First-principles data

[DFT (LDA)] tetragonal Sc2FeGa4Sn2 [I4/mmm], (001) in-plane biaxial strain of +0.75%: calculated band gap = 0.0 eV
[DFT-HSE06] monoclinic ZrV3Co4Ge4 [Pm], constrained to the V3WCo4Ge4 lattice: calculated band gap = 0.0 eV
[PBE0-1/3] orthorhombic Ga2Se3 [Pnma]: calculated band gap = 3.4 eV; vs experimental value: Ga2Se3 (β, Cc): band gap 1.98 eV (300 K, indirect, optical absorption)
[SCAN+rVV10] tetragonal V8Ag [I4/mmm]: calculated band gap = 0.0 eV
[DFT (LDA)] cubic Kr [Im-3m]: calculated band gap = 6.8 eV; vs experimental value: Kr (solid, Fm-3m): band gap 11.7 eV
[WC] hexagonal Hf4NiGaN2 [P-6m2], constrained to the Hf4ZnGaN2 lattice: calculated band gap = 0.0 eV
[DFT-PBEsol] CsSn2Br5 [I4/mcm], +3% uniaxial strain along [110], other dimensions held: calculated band gap = 2.3 eV; vs experimental value: unstrained CsSn2Br5 (I4/mcm): band gap 3.3 eV (powder, diffuse reflectance)
[DFT-HSE06] Cu2CdSnTe4 [I-42m], +1.5% uniaxial strain along [100]: calculated band gap = 0.6 eV
[DFT-HSE06] orthorhombic Ga2Al4AsSb5 [Pmm2]: calculated band gap = 1.2 eV
[DFT-HSE06] stannite Cu2CdSiTe4 [I-42m], (110) in-plane biaxial strain of +2.4%: calculated band gap = 1.0 eV
[DFT-HSE06] triclinic NaC9H7O7 [P-1], -0.5% [001] uniaxial strain: calculated band gap = 4.4 eV
[DFT-HSE06] Cs2Tl2NiPdSe4 [Pmm2]: calculated band gap = 1.1 eV
[PBE0] monoclinic BaAu2SiS3Se [C2], C2 configuration, 40% heteroatomic pairs: calculated band gap = 2.4 eV
[TM] Ti2NiAl3 [R-3m], on the lattice of Hf2NiAl3: calculated band gap = 0.0 eV
[r²SCANh] tetragonal Ga8P7Sb [I-42m]: calculated band gap = 2.0 eV
[DFT-PBEsol] tetragonal LaScOS2 [P4/nmm]: calculated band gap = 0.0 eV
[r²SCAN-L] cubic Ta7Co [Pm-3]: calculated band gap = 0.0 eV
[r²SCAN+D3(BJ)] trigonal Zr3S3Se2Te [P3m1], (0001) in-plane biaxial strain of -1.6%: calculated band gap = 0.0 eV
[PBEsol+DMFT] rhombohedral CdMoF6 [R-3], (0001) in-plane biaxial strain of -1.6%: calculated band gap = 1.1 eV
[HSE06+D3(BJ)] orthorhombic C5H6IN3O2 [P212121], under 0.5 GPa: calculated band gap = 2.6 eV; vs experimental value: C5H6IN3O2 (P212121) at ambient pressure: optical gap 2.53 eV (UV-Vis transmission cutoff)
[r²SCAN+rVV10] SnS [P21/m], -2% biaxial strain in the (001) plane: calculated band gap = 0.0 eV; vs experimental value: unstrained SnS (alpha-SnS, orthorhombic Pnma): band gap 1.05 eV
[optB86b-vdW] tetragonal Ti2CrGa2 [P4/mbm]: calculated band gap = 0.0 eV
[HSEsol] orthorhombic Zr2Ru3IrSi2Ge [Amm2]: calculated band gap = 0.0 eV
[DFT-HSE06] tetragonal Sn2TiO4 [P42/mbc]: calculated band gap = 2.0 eV; vs experimental value: band gap 1.5 eV (powder, surface photovoltage spectroscopy)
[HSE06+D3(BJ)] rhombohedral Ag2TiCl6 [R-3], constrained to the Ag2ZrCl6 lattice: calculated band gap = 2.9 eV
[DFT-HSE06] rhombohedral Ti3NbC2N2 [R3m], -1.5% [11-20] uniaxial strain: calculated band gap = 0.0 eV
[DFT-HSE06] rhombohedral Cu3TaS3Te [R3m], -1% [1-100] uniaxial strain: calculated band gap = 2.5 eV
[DFT (LDA)] hexagonal AgMnS2 [P63/mmc]: calculated band gap = 0.0 eV
[DD-RSH-CAM] orthorhombic Sc5Ga3N8 [C222]: calculated band gap = 2.4 eV
[SCAN] HgLi2AcBi2 [P-3m1]: calculated band gap = 0.0 eV
[DFT-HSE06] monoclinic Ti2ZnBr4 [C2/m], constrained to the Ti2HgBr4 lattice: calculated band gap = 0.6 eV
[rev-vdW-DF2] rhombohedral CaPS3 [R-3], +3% [1-100] uniaxial strain: calculated band gap = 2.6 eV